Computed values

## ordered Ta₀.₂₅Nb₀.₇₅C in Pm3̄m
PBEsol results
density of states within about 0.2 eV of the Fermi energy: 0.354 states/eV per atom

## Cd₃HgZn₂S₆ in P3m1
r2SCAN results
average electron effective mass: 0.14 m_0

## Li₃TaS₃Te in R3m
PBEsol results
single-crystal elastic constant C13: 8.25 GPa
single-crystal elastic constant C33: 14.32 GPa
single-crystal elastic constant C44: 9.65 GPa
Poisson's ratio (Voigt–Reuss–Hill average): 0.266
polycrystalline P-wave velocity: 2.473 km s⁻¹
transverse acoustic velocity vT in polycrystalline form: 1.395 km s⁻¹

## In₅Ga₂P₅As₂ in R3m, under 3 GPa
HSE06 results
remark: without LO-TO splitting
top zone-centre optical mode: 388 cm⁻¹

## Ca₃Mg₂Cu₂As₄ in P3̄m1
SCAN results
calculated smallest direct gap: 0.848 eV

## SnCl₂ in C2/m, under biaxial strain of +2.4% in the (100) plane, other dimensions fixed
optB86b-vdW results
calculated band gap Eg: 2.04 eV
lab value: unstrained SnCl2 (Pnma): band gap 3.9 eV

## RuPt in Pm3̄m
r2SCAN results
remark: without LO-TO splitting
top zone-centre optical mode: 162 cm⁻¹

## Hg4ZnS4Te in Imm2
r2SCAN results
calculated band gap Eg: 0.00 eV

## pyrite-type PtSb₂, -2.25% (001) biaxial strain
PBEsol results
remark: without LO-TO splitting
top zone-centre optical mode: 207 cm⁻¹
lab value: unstrained PtSb2 (Pa-3): highest zone-centre phonon 202 cm⁻¹ (single crystal, 295 K, far-infrared reflectivity)

## Cs₂NaAlF₆ in Fm3̄m
GAM results
volume per atom: 16.9 Å3/atom
lab value: Cs2NaAlF6 (R-3m): volume 16.46 Å³/atom (diffraction)

## Ti₃N₄ in Pnma
HSE06 results
calculated band gap Eg: 0.97 eV
lab value: Ti3N4 (phase not stated): optical gap 0.93 eV

## ZrNbGaC in P6̄m2
r2SCAN results
density: 7.091 g/cc
average nearest-neighbour interatomic distance: 2.397 angstrom
cell length a: 3.218 angstrom
c: 13.88 angstrom
mean distance d_avg of the 12 nearest atoms from the Ga site: 3.054 angstrom

## CH₅NO₂ in Pc, under 2 GPa
HSE06+D3(BJ) results
remark: without LO-TO splitting
top zone-centre optical mode: 3310 cm⁻¹

## CrMn2Ni in Fm-3m, +1.2% biaxial strain in the (001) plane
PBEsol+SOC results
remark: doubtful
net magnetic moment μ: 1.03 μ_B/atom

## Sc₃AlSi₂ in Immm, sheared by +1.12% between the [100] and [010] axes
r2SCAN results
average nearest-neighbour interatomic distance: 2.738 angstrom
shortest Sc–neighbor distance in the first coordination shell: 2.759 angstrom
longest Sc–X distance (X = first-shell neighbor): 3.216 angstrom

## CuAlSSe in Cc
LDA results
volume per atom: 19.5 Å3/atom

## Nb₄InSiC₂ in P6̄m2
BEEF-vdW results
density of states within about 0.2 eV of the Fermi energy: 0.459 states/eV per atom

## Hf₂MoN₃ in Immm
LDA results
calculated band gap Eg: 0.00 eV

## ZnNbF₆ in P312, +2.4% (0001) biaxial strain
LDA results
wavenumber of the lowest-lying optical phonon at the Brillouin zone centre (negative if imaginary): 111.0 cm⁻¹

## Li₂In in I4/mmm
rev-vdW-DF2 results
volume per atom: 18.2 Å3/atom

## VRh in P2/m, +1% (001) biaxial strain
vdW-DF3-opt2 results
calculated band gap Eg: 0.00 eV

## ordered BaGa₀.₅Al₀.₅ in R3m, +4.5% (0001) biaxial strain
LDA (VWN) results
remark: doubtful
Fermi-surface average of vF: 2.417 10⁵ m/s

## Si₅C in Imm2
LDA results
volume per atom: 16.0 Å3/atom

## Zr₄RhGe in I422
r2SCAN results
E_form: -0.67 eV/atom

## YCu2Si2 in I4/mmm
LDA (VWN) results
density of states within about 0.2 eV of the Fermi energy: 0.236 states/eV per atom

## BeZnSTe in R3m, -0.8% strain applied along the [0001] axis
PBEsol results
E(ε) − E(0): 0.588 meV atom⁻¹
longitudinal stress in uniaxial tension (+) or compression (−): -0.976 GPa

## Re₂GaC in P6₃/mmc
HSE06 results
density of states within about 0.2 eV of the Fermi energy: 0.575 states/eV per atom

## HgZnSSe in R3m, under biaxial strain of -1.5% in the (0001) plane, other dimensions fixed
PBEsol results
wavenumber of the lowest-lying optical phonon at the Brillouin zone centre (negative if imaginary): 18.78 cm⁻¹

## CsOsF₆ in R3̄
PBEsol+SOC results
net magnetic moment μ: 0.35 μ_B/atom

## ordered Ta₃.₅Nb₀.₅Pt in Amm2
r2SCAN results
volume per atom: 17.4 Å3/atom

## ScY₃Ag₂ in P4/mmm
HSE06 results
calculated band gap Eg: 0.00 eV

## Hf₁₀PbSi in C2/m
BLYP results
density of states within about 0.4 eV of the Fermi energy: 0.984 states/eV per atom